Calculated properties

LaCrO3 (space group Imma) by ωB97X => theoretical bandgap 9.52 eV; vs experiment: LaCrO3 (Pnma): band gap = 3.21 eV (powder)
tetragonal RuPtAl$_2$ (space group P4/mmm, no. 123), P4/mmm ordering, 67% unlike pairs by mBEEF => DOS within ~0.4 eV of E$_F$ 0.164 states/eV per atom
hexagonal InNi$_5$ (space group P$\bar{6}$2m, no. 189) by SevenNet-0 (machine-learned potential) => shear modulus (VRH average) 50.53 GPa, Hill Young's modulus E$_H$ 136.4 GPa, elastic modulus C$_{11}$ 193.5 GPa, elastic modulus C$_{12}$ 111.6 GPa, elastic modulus C$_{13}$ 123.7 GPa, elastic modulus C$_{33}$ 287.2 GPa
monoclinic C$_2$H$_5$F$_6$N$_2$Sb (space group P2$_1$/c, no. 14) by HSE06+D3 => volume 11.4 A^3/atom; vs experiment: volume = 11.39 Å³/atom (143 K, diffraction)
Pd2InSn (space group Pmmm) by DFT-PBEsol => ΔE$_f$ -0.34 eV per atom
rhombohedral KInCl$_3$ (space group R3, no. 146) by DFT-PBEsol (remark: without LO-TO splitting) => maximum zone-center phonon frequency (no LO-TO splitting) 248 1/cm
tetragonal ordered NiWSi$_{1.5}$Ge$_{0.5}$ (space group P4mm, no. 99), +3% [100]/[001] shear strain by optB88-vdW => theoretical bandgap 0.00 eV
monoclinic La$_6$HfSc$_2$ (space group C2/m, no. 12), C2/m ordering, 33% unlike pairs by r2SCAN-L (remark: doubtful: it includes the strain energy of another functional's geometry) => ΔE$_f$ 0.15 eV per atom
monoclinic Se$_2$I (space group C2/m, no. 12) by HSEsol => theoretical direct band gap 1.332 eV
trigonal In$_2$AlP$_2$Sb (space group P$\bar{3}$m1, no. 164) by DFT-PBEsol => volume 21.1 A^3/atom
TiNiGa (space group P-62m) by DFT-r2SCAN => theoretical bandgap 0.00 eV
tetragonal Co$_2$NiGa$_3$ (space group P4/mmm, no. 123), -0.5% (001) biaxial strain by DFT-PBEsol => volume 11.7 A^3/atom
Sr3GeO5 (space group P-43m) by DFT-r2SCAN => volume 16.7 A^3/atom
trigonal Hf$_2$PtS$_6$ (space group P$\bar{3}$m1, no. 164) by PET-OMat-S+D3(BJ) (machine-learned potential) => elastic modulus C$_{44}$ 17.26 GPa, Poisson's ratio (Voigt–Reuss–Hill average) 0.218
triclinic C$_{18}$H$_{14}$O$_2$Se$_2$ (space group P$\bar{1}$, no. 2) by r2SCAN+D3(BJ) (remark: doubtful) => electron band mass 1.18 mₑ
rokühnite (H$_4$FeO$_2$Cl$_2$) by vdW-DF-cx => net magnetic moment μ 0.44 μB per atom; vs experiment: saturation moment per atom = 0.4722 μB (in a saturating field, 4 K, static-field magnetization)
orthorhombic Ca$_2$GeSe$_4$ (space group Cmmm, no. 65) by DFT-r2SCAN => ΔE$_f$ -1.28 eV per atom
CsRbPdC2 (space group P3m1) by DFT-r2SCAN (remark: doubtful) => hole effective mass (harmonic mean over directions) 0.627 mₑ
monoclinic Cs$_2$H$_2$Te (space group C2/c, no. 15) by DFT-HSE06 => electron band mass 0.57 mₑ
tetragonal Hf$_3$VO$_8$ (space group P$\bar{4}$m2, no. 115) by SCAN => net magnetic moment μ 0.08 μB per atom
cubic FeIrPdGa (space group F$\bar{4}$3m, no. 216) by DFT-r2SCAN => volumetric mass density 12.66 g/cc, average nearest-neighbor distance ⟨d$_{NN}$⟩ 2.624 Å, lattice parameter a 6.060 Å, mean bond length between the Pd site and its 8 nearest neighbours 2.624 Å
wolframite indium niobate by evGW@r2SCAN => theoretical direct band gap 5.553 eV, median optical transition energy 9.602 eV
orthorhombic MgTa$_2$S$_4$ (space group Imm2, no. 44), at a pressure of 4 GPa by PET-MAD-S 1.6 (machine-learned potential) => shear modulus (VRH average) 33.45 GPa, Hill Young's modulus E$_H$ 90.29 GPa, Poisson's ratio (Voigt–Reuss–Hill average) 0.349, polycrystalline P-wave velocity 4.586 km s⁻¹, aggregate shear-wave velocity V$_S$ 2.206 km s⁻¹, θ$_D$ from the mean sound velocity 283.0 K
monoclinic TiS$_2$Br$_2$ (space group C2/m, no. 12) by r2SCAN+D3(BJ) => theoretical direct band gap 1.136 eV
triclinic C$_6$H$_6$N$_4$O$_2$ (space group P$\bar{1}$, no. 2), +2% (100) biaxial strain by r2SCAN+D3(BJ) => strain energy 0.875 meV atom⁻¹, half-trace of the in-plane stress tensor (compression negative) 0.695 GPa
triclinic C$_{28}$H$_{14}$F$_2$N$_4$ (space group P$\bar{1}$, no. 2) by DFT (LDA) => theoretical direct band gap 0.234 eV
triclinic CsBH$_2$F$_2$ (space group P1, no. 1) by DFT-r2SCAN => volume 17.4 A^3/atom
hexagonal AuCuFe$_2$O$_4$ (space group P$\bar{6}$m2, no. 187), -1.2% (0001) biaxial strain by DFT-r2SCAN => lattice parameter a 2.995 Å, lattice parameter c 12.00 Å, volumetric mass density 7.772 g/cc, average nearest-neighbor distance ⟨d$_{NN}$⟩ 1.956 Å, distance from gold to the closest atom in its first coordination shell 2.059 Å, longest Au bond length in the first coordination shell 2.059 Å
rhombohedral InGa$_6$As$_7$ (space group R3m, no. 160) by DFT-PBEsol => volume 23.5 A^3/atom
tetragonal Sc$_4$Li$_3$Zn (space group P4/mmm, no. 123) by DFT-r2SCAN => theoretical bandgap 0.00 eV
hexagonal indium monoselenide (InSe) (space group P6$_3$mc, no. 186) by DFT (LDA) => volume 28.3 A^3/atom
triclinic C$_4$H$_{10}$N$_4$Se$_2$ (space group P$\bar{1}$, no. 2), at a pressure of 4 GPa by HSE06+D3 => theoretical bandgap 3.83 eV